1. SnSe, doped with 10^20.42 cm⁻³ Na, grown at 700 °C with anion share 0.7: r2SCAN (remark: in holes, at the solubility limit) log10 of the doping limit in cm⁻³ 20.64
2. CuGaS2 grown at 600 °C (anion share 1, Cu share 1) with Be at a doping level of 10^19.5 cm⁻³: r2SCAN log10 of the compensating charge density in cm⁻³ 15.51, chemical-potential supersaturation -0.296 eV
3. cubic LiLaSn(111) surface (F-43m): GGA-PBE surface energy per unit area 0.7 J m-2
4. monoclinic RbKZrO3 (C2/c): r2SCAN+rVV10 density 3.85 g/cc, E_compound − E_competing phases 22 meV/atom, cohesive energy 5.42 eV atom⁻¹
5. Cu: the Cu(111) surface with 2 Si and 2 H added, structure 4677ac: PBEsol energy change from the start -0.93 eV
6. monoclinic CaP2SO9 (P2_1): a calculation of Ce³⁺'s light (PBEsol ΔSCF and a learned potential's force constants) linewidth of each of the two Ce(III) emission sub-bands at 300 K 156 meV
7. tetragonal KSn2Cl5 (I4/mcm): HSE theoretical minimum direct band gap 3.84 eV
8. ZnBeS2 (I-42d): r²SCAN volume per atom 17 Å³/atom
9. rhombohedral CsSbF6 (R-3): r2SCAN+rVV10 heat of formation -2.8 eV atom⁻¹
10. Si: the Si(001) surface with 2 B, 1 P and 2 H added, and 2 Si removed, structure 3960bf: PBEsol energy change from the start -2.91 eV
11. BaTh2N3 (P-3m1), (0001) surface: r²SCAN work function 2.7 eV
12. H–Si–Si(O)(O)–CH3 dimers at −0.5% strain: GGA-PBE strain and steric energy 0.90 eV per dimer, ionisation energy I 3.98 eV